Computed values

At the Boltzmann equation in PET-MAD, on a structure that the potential relaxed and DFT didn't level, wolframite-type MgWO4 (P2/c) (temperature: 300) shows a relative coherence contribution to the lattice thermal conductivity at 300 K (BTE, machine-learned potential) of 5 %, a 4-phonon scattering normalised by total scattering for heat-transporting modes at 300 K (phonon Boltzmann equation, MLFF) of 4 % and a Λ at κ_cum/κL = 0.5 (MLP-based phonon BTE, 300 K) of 22.9 nm.

At the r2SCAN level, Li₂RuO₃ (#12) shows a plasmonic FOM (−Re ε/Im ε) at 633 nm of 0.00, a R(633 nm) of 10 %, a T_vis (daylight, 10 nm thick film) of 94 %, a polarization-dependent reflectance difference (633 nm) of 15 points, an average interband ε2 from 800 to 2500 nm of 9.3 and an average 700–1350 nm optical absorption per particle volume for a small spherical nanoparticle in water of 12.5 μm² per μm³.

According to r2SCAN+rVV10, Cs₂SnGeBr₆ (#38) has a calculated density of 4.24 g/cc, a ΔE vs. competing phases of 22 meV per atom and a cohesion energy of 3.09 eV per atom.

According to PBEsol, SrYbIn₄ (#187) has a minimum eigenvalue of the electron-phonon resistivity tensor ρe-ph at 300 K of 19.79 μΩ·cm, an electrical resistivity anisotropy ratio (max/min) of 2.64, an electron-phonon resistivity at 77 K in the Ziman approximation of 5.20 μΩ·cm and a phonon-limited temperature coefficient of resistivity α (300 K) of 0.34 % per K.

At the r2SCAN+rVV10 level, ThMg₂C₂ (#164) shows a calculated density of 6.46 g/cc, a ΔE vs. competing phases of 134 meV per atom and a cohesion energy of 5.19 eV per atom.

At the HSE06 level, Sb₄O₅Br₂ (#14) shows a calculated Eg^dir of 3.73 eV.

According to PBEsol, from the optical spectrum, ZrSiSe (#129) (wavelength: 633, thickness: 10) has an ωp,intra of 2.47 eV.

According to r2SCAN, CoGe2 (Cmce) has a calculated density of 8.00 g/cc, a ΔE vs. competing phases of 60 meV per atom, a cohesion energy of 4.17 eV per atom and a total DOS at the Fermi energy of 0.33 per eV per atom. In experiments on CoGe2 (face-centered orthorhombic), the density is 7.5 g/cm³.

At the r2SCAN+rVV10 level, CsCu3O2 (P-3m1) shows a cell volume per atom of 20.1 Å³ per atom. As measured, it has a volume of 21.65 Å³/atom (diffraction).

According to r2SCAN, LiVO3 (R3c) (gap: own, wavelength: 589, thickness: 500) has a V-number of 6.6.

According to HSE06, Ba₂MgB₂S₆ (#166) has a net spin moment of 0.00 μB/atom.

According to r2SCAN+U, Cu2NiMnO6 (R3) has a calculated band gap of 0.90 eV.

According to r2SCAN, Hg2O (C2/c) has a formation energy from the elements of -0.24 eV per atom.

At the r2SCAN level, ScTcSi (#189) shows a formation energy from the elements of -0.77 eV per atom.

At the HSE06 level, RbLiMoO₄ (#7) shows a calculated Eg^dir of 6.11 eV.

At the HSE06+D3 level, HfNI (R-3m) shows a formation energy from the elements of -1.59 eV per atom.

According to r2SCAN+rVV10, Na₄Si₅O₁₂ (#46) has a calculated Eg^dir of 5.29 eV.

According to anisotropic Eliashberg theory in PBEsol, Th₂CH₃ (#164) has a critical temperature within the anisotropic Migdal–Eliashberg formalism of 4.8 K.

At the r2SCAN level, CaMg₄Pd (#63) shows a minimum optical phonon frequency at q = 0 of 58 1/cm and a maximum phonon frequency ω_max at the Gamma point (no NAC) of 278 1/cm.

According to r2SCAN+rVV10, Ca₂InN (#63) has a cell volume per atom of 21.6 Å³ per atom. Experimentally, it has a volume of 22.16 Å³/atom (diffraction).

According to r2SCAN+rVV10, layered perovskite Sr₂MoO₄ (#139) has a maximum local magnetic moment of 0.84 μ_B, a magnetic polarization J of 0.00 T, an abs((N_↑ − N_↓)/(N_↑ + N_↓)) at EF of 0.0 % and an energy change from FM to the most stable non-FM ordering of -73 meV per magnetic atom.

According to r2SCAN+rVV10, RaSrAs2 (P63/mmc) has a cell volume per atom of 35.1 Å³ per atom.

According to r2SCAN, K₂Ga₂As₂O₇ (#166) has a calculated density of 3.48 g/cc, a ΔE vs. competing phases of 23 meV per atom and a cohesion energy of 4.36 eV per atom.

At the r2SCAN, from the optical spectrum level, BaPt2Ge2 (P4/nmm) shows an ωp,intra of 4.50 eV.

At the r2SCAN with independent particles and HSE06's gap, at 589 nm level, Li₂CuNbS₄ (#111) shows a birefringence at 589 nm (if below the direct band gap) of 0.244 and a refractive index at 589 nm (for photon energies below the direct gap) of 2.22.

At the r2SCAN+rVV10 level, wurtzite MgSe (#186) (remark: without LO-TO splitting) shows an ω_max(Γ) of 299 1/cm.

At the r2SCAN+D4 level, AgRh(CO₃)₂ (#148) shows a net spin moment of 0.00 μB/atom.

At the r2SCAN level, SrZn2P2 (P-3m1) shows a r2SCAN lattice thermal conductivity for 50 nm grains normalized to the bulk value at 300 K of 49 %.

At the r2SCAN level, Mg3Cu2Sn3 (Amm2) shows a cell volume per atom of 20.7 Å³ per atom.

According to a learned potential, which relaxed it where DFT didn't, Sc2NS (P63/mmc) has a MLIP-relaxed volume of 14.10 Å³ per atom, a formation energy of the structure optimised solely with a machine-learnt potential of -2.086 eV per atom and an energy above the hull after geometry optimization with a machine-learning force field alone of 21 meV per atom.

At the r2SCAN+rVV10 level, Cs₃BiCl₆ (#225) (remark: without LO-TO splitting) shows an ω_max(Γ) of 285 1/cm.

According to r2SCAN, Rb₃Ga₄Al₅ (#119) has a calculated band gap of 0.13 eV.